Computed values

Within GGA-PBE, cubic trimolybdenum silicide (Mo₃Si) in Fm3̄m is found to have an enthalpy of formation of -0.1 eV per atom. As measured, Mo3Si (Pm-3n) has a formation enthalpy of -125 kJ/mol (give or take 0.016, at 298 K, by combustion calorimetry). monoclinic La₂ScInO₆ in P2₁/c was studied in GGA-PBEsol, where its enthalpy of formation equals -3.1 eV per atom. Within r²SCAN, trigonal Mo₂S₂SeTe in P3m1 (remark: doubtful: it includes the strain energy of another functional's geometry) is found to have an enthalpy of formation of -0.7 eV per atom. Within WC, cubic sodium oxide (Na₂O) in Pn3̄m is found to have an enthalpy of formation of -1.1 eV per atom. Experimentally, Na2O (Fm-3m) has a formation enthalpy of -414.22 kJ/mol (298.15 K). Within PBEsol+D3(BJ), tetragonal Cs₂SnGeCl₆ in P4/mmm (remark: doubtful: it includes the strain energy of another functional's geometry) is found to have an enthalpy of formation of -1.6 eV per atom. Within PBE+D3(BJ), CaHg5 in F-43m (remark: doubtful: it includes the strain energy of another functional's geometry) is found to have an enthalpy of formation of -0.2 eV per atom. Within DFT-LDA, rhombohedral AuGaO₂ in R3̄m (remark: doubtful: it includes the strain energy of another functional's geometry) is found to have an enthalpy of formation of -1.5 eV per atom. oP10-chromium tetraboride was studied in GGA-PBE, where its enthalpy of formation equals -0.3 eV per atom. Within GGA-PBE, rhombohedral InGaNAs in R3m is found to have an enthalpy of formation of 0.2 eV per atom. Within LAK, cubic Zn₄OsN₄ in P4̄3m (remark: doubtful: it includes the strain energy of another functional's geometry) is found to have an enthalpy of formation of 0.4 eV per atom. Within DFT-LDA, rhombohedral ZrTi₄N₅ in R3̄m is found to have an enthalpy of formation of -2.2 eV per atom. Within r2SCAN+SOC, PbSnS2 in Imma (remark: doubtful: it includes the strain energy of another functional's geometry) is found to have an enthalpy of formation of -0.5 eV per atom. Pb2HfZrO6 in P4/mmm was studied in GGA-PBE, where its enthalpy of formation equals -2.4 eV per atom. Within DFT-LDA, tetragonal Pb₂BiNbO₆ in P4/mmm (remark: doubtful: it includes the strain energy of another functional's geometry) is found to have an enthalpy of formation of -1.7 eV per atom. Within GGA-PBE, cubic sodium niobate is found to have an enthalpy of formation of -2.5 eV per atom. When NaNbO3 (rhombic, Pbcm) is measured, the formation enthalpy is -1325 kJ/mol (298 K). Within MACE-MPA-0 (machine-learned potential), orthorhombic YSc₅N₆ in Pmmm is found to have an enthalpy of formation of -1.9 eV per atom. rhombohedral HfNbO₄ in R3̄m was studied in GGA-PBEsol (remark: doubtful: it includes the strain energy of another functional's geometry), where its enthalpy of formation equals -3.0 eV per atom. orthorhombic ZrTaSi in Ima2 was studied in MACE-MPA-0 (machine-learned potential), where its enthalpy of formation equals -0.6 eV per atom. AlB3As4 in Imm2 was studied in MACE-MPA-0 (machine-learned potential) (remark: doubtful: it includes the strain energy of another functional's geometry), where its enthalpy of formation equals 0.5 eV per atom. monoclinic Sn₂Ge₃Si₃ in Pm was studied in GGA-PBE, where its enthalpy of formation equals 0.1 eV per atom. Within PET-MAD-S 1.6 (machine-learned potential), Mg2TlAlCl8 in Cmmm is found to have an enthalpy of formation of -1.7 eV per atom. trigonal Mg₂Hg₄S₃Se₃ in P3m1 was studied in BLYP (remark: doubtful: it includes the strain energy of another functional's geometry), where its enthalpy of formation equals -0.5 eV per atom. monoclinic Li₅TiP₃ in C2/c was studied in PET-OMat-S (machine-learned potential), where its enthalpy of formation equals -0.8 eV per atom. Co4NiSn10 in I4/mmm was studied in GGA-PBEsol, where its enthalpy of formation equals -0.2 eV per atom.